## Au3 Rh1 Zr2 (space group P4mm, No. 99)
the RPA on formation and cohesion (on r²SCAN's orbitals) results
cohesive energy E_coh from ACFDT-RPA: 5.23 eV per atom

## Suzuki phase Li6MgBr8
the RPA on formation and cohesion (on r²SCAN's orbitals) results
cohesive energy E_coh from ACFDT-RPA: 3.07 eV per atom
random-phase-approximation (RPA) formation energy: -1.78 eV per atom

## Be1 Mg2 N2(110) (space group I4/mmm, No. 139)
r2SCAN meta-GGA results
surface energy σ: 0.81 J/m^2

## Al1 Ba1 In1 Te4 (space group P4/nbm, No. 125)
the RPA on the volume (on r²SCAN's orbitals) results
RPA equilibrium volume: 36.79 Å^3/atom

## Ca3AsN (space group Pm-3m)
r²SCAN+rVV10 results
cell volume per atom: 21.1 Å^3/atom
observed: Ca3AsN (Pnma): volume = 21.59 Å³/atom (diffraction)

## Mn1 O3 Rb3 (space group P2_1/c, No. 14)
r²SCAN+U results
magnetic moment: 0.00 μB/atom

## Ni1 P1 Zr2 (space group P2_1/m, No. 11)
the RPA on formation and cohesion (on r²SCAN's orbitals) results
remark: from hcp Zr
random-phase-approximation (RPA) formation energy: -1.04 eV per atom

## Mn1 Pb1 Rh2 (space group Fm-3m, No. 225)
r2SCAN meta-GGA results
shear modulus: 51 GPa
Young's modulus: 139 GPa